{"compound": "Co4Zn", "space_group": "I4/m", "method": "r2SCAN", "largest atomic moment [μB]": 1.86, "magnetisation [T]": 1.44, "size of the spin polarisation at Fermi level [%]": 54, "lead of parallel spins over the best other order [meV per magnetic atom]": 160.5}
{"compound": "RbBeSb", "space_group": "P213", "method": "r2SCAN", "density [g/cm³]": 4.15, "energy above competing phases [meV/atom]": 223, "cohesive energy [eV/atom]": 2.53}
{"compound": "BiCuTiO4", "space_group": "P21", "method": "r²SCAN+rVV10", "energy of formation [eV/atom]": -1.90}
{"compound": "CoPdZn2", "space_group": "I4/mmm", "method": "r2SCAN", "largest atomic moment [μB]": 1.85, "magnetisation [T]": 0.00, "size of the spin polarisation at Fermi level [%]": 0.00, "lead of parallel spins over the best other order [meV per magnetic atom]": -68}
{"compound": "GdO", "space_group": "P21/m", "method": "the learned potential PET-OMATPES, at its own relaxed structure and not DFT's", "volume in a learned potential, at its own relaxed structure [Å³ per atom]": 22.02, "formation energy in a learned potential, at its own relaxed structures [eV per atom]": -3.004, "energy above rivals in a learned potential, at its own relaxed structures [meV per atom]": 109}
{"compound": "columbite CuNb2O6", "method": "r²SCAN+U", "net moment [μB/atom]": 0.00}
{"compound": "Li9Be2As2O2Cl3", "space_group": "I4/mmm", "method": "SCAN", "net moment [μB/atom]": 0.00}
{"compound": "L12 Mn3Ir(100)", "method": "r2SCAN", "surface energy [J/m2]": 2.23}
{"compound": "ordered ZnSe0.5S0.5", "space_group": "Pca21", "method": "a photovoltaic cell's simulation (drift-diffusion, with HSE06's gap and AMSET on r²SCAN's bands)", "cell efficiency under the laser at 405 nm [%]": 67.2, "fill factor under the laser at 405 nm [%]": 86, "short-circuit current per watt under the laser at 405 nm [mA/W]": 323, "open-circuit voltage under the laser at 405 nm [V]": 2.41}
{"compound": "Na2Zn2O3(110)", "space_group": "P41212", "method": "r2SCAN", "remark": "perhaps lowered by a distortion", "surface energy [J/m2]": 0.67}
{"compound": "Ag3PtSbTe4", "space_group": "Pbca", "method": "r²SCAN+rVV10", "net moment [μB/atom]": 0.00}
{"compound": "ZnFe2S4", "space_group": "Pc", "system": "transition: Curie", "method": "HSE06 fit to orders, Monte Carlo", "Curie temperature by the fit to orders in HSE06 [K]": 897}
{"compound": "BaGeO2(SO4)", "space_group": "P21", "method": "r2SCAN", "energy of formation [eV/atom]": -2.17}
{"compound": "FeRh3PdAl5", "space_group": "P4mm", "method": "r2SCAN", "computed band gap [eV]": 0.00}
{"compound": "NaNi3Al4O12", "space_group": "C2/m", "method": "r2SCAN", "volume [Å³/atom]": 10.4}
{"compound": "LaAl(BO3)2", "space_group": "C2/c", "method": "r²SCAN+rVV10", "computed band gap [eV]": 5.29}
{"compound": "BeWO3", "space_group": "P21/c", "method": "r2SCAN", "bulk modulus [GPa]": 260}
{"compound": "Hf2Ga2N", "space_group": "P-3m1", "method": "r2SCAN", "energy of formation [eV/atom]": -0.89}
{"compound": "NaCaSb", "space_group": "P-62m", "method": "r2SCAN", "energy of formation [eV/atom]": -0.96}
{"compound": "Ni2Fe10O15(SeO3)2", "space_group": "P321", "method": "r²SCAN+U+rVV10", "net moment [μB/atom]": 0.00}
{"compound": "Ca3C3Te", "space_group": "Cmcm", "method": "r²SCAN+rVV10", "volume [Å³/atom]": 22.5}
{"compound": "CuHgO2", "space_group": "I41/a", "method": "r²SCAN+U", "shear modulus [GPa]": 34, "Young's modulus [GPa]": 91}
{"compound": "CoMn4FeN4", "space_group": "Cmmm", "method": "r2SCAN", "largest atomic moment [μB]": 3.40, "magnetisation [T]": 0.00, "size of the spin polarisation at Fermi level [%]": 0.00, "lead of parallel spins over the best other order [meV per magnetic atom]": -151}
{"compound": "BaMgGe", "space_group": "P4/nmm", "method": "r2SCAN", "volume [Å³/atom]": 28.8, "lab value": "volume = 28.42 Å³/atom (diffraction)"}
{"compound": "CaTiC", "space_group": "P-3", "method": "r2SCAN", "density [g/cm³]": 2.87, "energy above competing phases [meV/atom]": 195, "cohesive energy [eV/atom]": 5.25, "states at Fermi level [per eV per atom]": 0.40}
{"compound": "In2Ge2Te5", "space_group": "P312", "method": "r²SCAN+rVV10", "net moment [μB/atom]": 0.00}
{"compound": "Be4Ni3Al5O16", "space_group": "P-1", "method": "HSE06", "remark": "the magnetic order is undecided", "net moment [μB/atom]": 0.11}
{"compound": "HfTi2O6", "space_group": "R-3m", "method": "r2SCAN", "volume [Å³/atom]": 12.8}
{"compound": "Ni2Cr2Se5", "space_group": "C2/m", "method": "r²SCAN+rVV10", "density [g/cm³]": 6.27, "cohesive energy [eV/atom]": 4.02, "states at Fermi level [per eV per atom]": 0.056}
{"compound": "MgSe", "space_group": "P4222", "method": "r2SCAN", "density [g/cm³]": 3.04, "energy above competing phases [meV/atom]": 272, "cohesive energy [eV/atom]": 3.32, "lab value": "MgSe (phase not stated): cohesive energy = 662 kJ/mol (heats of formation); MgSe (rock salt, Fm-3m): density = 4.21 g/cm³"}
{"compound": "Mn3S4", "space_group": "C2/m", "method": "r²SCAN+rVV10, by a search for non-collinear orders", "net moment with spins free to turn [μB per formula unit]": 0.00}
{"compound": "Sb2SiS5", "space_group": "Cc", "method": "r²SCAN+rVV10", "energy of formation [eV/atom]": -0.38}